Fe₂LaGe₂ in I4/mmm, #139 by DFT-r2SCAN -> cell volume per atom 18.3 Å³/atom
MgSnAs₂O₈ in C2/m, #12 by DFT-r2SCAN -> cell volume per atom 12.3 Å³/atom
Cu₅Co₁₃Y₆ in P3̄m1, #164 by DFT-r2SCAN (remark: the magnetic order is undecided) -> max. atomic moment 1.65 μB, μ_0M_s 0.52 T, abs(P(E_F)) 24 %, energy of the lowest non-ferromagnetic order relative to the ferromagnetic state 2 meV per magnetic atom
V₂AgO₅ in P2₁/c, #14 by r2SCAN+U -> density ρ 4.86 g cm⁻³, energy above the convex hull of competing phases 5 meV per atom
Ru₃TiSr₅BaSbO₁₈ in R3, #146 by DFT-r2SCAN -> density ρ 5.96 g cm⁻³, energy above the convex hull of competing phases 29 meV per atom, E_coh per atom 5.40 eV per atom
ZnSbCl₇ in Fddd, #70 by r2SCAN+rVV10 -> calculated energy band gap 1.92 eV
CrTe in F4̄3m, #216 by DFT-r2SCAN -> bulk modulus B_0 47 GPa [experiment: CrTe (P63/mmc): bulk modulus = 45.2 GPa]
ZnNi3S4 in P3m1 by r2SCAN+rVV10 -> magnetic moment 0.00 Bohr magnetons per atom
ZrMgYN₃ in C2/m, #12 by DFT-r2SCAN -> density ρ 5.40 g cm⁻³, energy above the convex hull of competing phases 52 meV per atom, E_coh per atom 5.99 eV per atom
GeS₂ in Pca2₁, #29 by r2SCAN+rVV10 -> magnetic moment 0.00 Bohr magnetons per atom
orthorhombic BeSiN₂ in Pna2₁, #33 by DFT-HSE06 -> calculated direct band gap 6.66 eV, density ρ 3.26 g cm⁻³, energy above the convex hull of competing phases -140 meV per atom [experiment: density = 3.24 g/cm³ (298 K, X-ray)]
Ge₄Te(010) slab in Cmcm, #63 by r2SCAN+rVV10 -> work function 4.35 eV
GaPO4 in P21 by DFT-r2SCAN -> density ρ 3.37 g cm⁻³, energy above the convex hull of competing phases 210 meV per atom, E_coh per atom 5.03 eV per atom [experiment: GaPO4 (P3121): density = 3570 kg/m³, or 3.57 g/cm³]
RuZrP₂ in Pnma, #62 by r2SCAN+rVV10 -> density ρ 6.69 g cm⁻³, energy above the convex hull of competing phases 98 meV per atom, E_coh per atom 5.96 eV per atom, Fermi-level density of states 0.14 per eV per atom
SrB₄O₇ in P4₁2₁2, #92 by DFT-HSE06 -> cell volume per atom 8.4 Å³/atom [experiment: SrB4O7 (Pmn21): volume = 8.37 Å³/atom (diffraction)]
Tl2Re3Cl18 in P1, (-211) surface by r2SCAN+rVV10 (remark: may be polar) -> specific surface energy 0.14 J m⁻²
Nb4Ni5Si3 in P21/m by DFT-r2SCAN -> cell volume per atom 12.9 Å³/atom
Cu3MgSi4O12 in P21 by r2SCAN+U -> calculated energy band gap 2.01 eV
Mg2Co6C in Fm-3m by DFT-r2SCAN -> ΔE_f 0.16 eV per atom
t-MnLiO₂ by r2SCAN+U -> calculated direct band gap 1.92 eV
CdF₂ in P4₂/mnm, #136, type: fluorite by the RPA on a second structure type (on r2SCAN's orbitals) -> ΔE_RPA of the fluorite-type structure relative to this phase -38 meV per atom, absolute value of ΔE_RPA relative to the fluorite polymorph 38 meV per atom
Hf2ON2 in C2/c by DFT-HSE06 -> ΔE_f -2.25 eV per atom
Mo₂NiO₇ in P1̄, #2 by r2SCAN+U+rVV10 -> ΔE_f -1.77 eV per atom
KSr2RuNb2O9 in P2/m, (110) surface by DFT-PBEsol -> specific surface energy 1.22 J m⁻²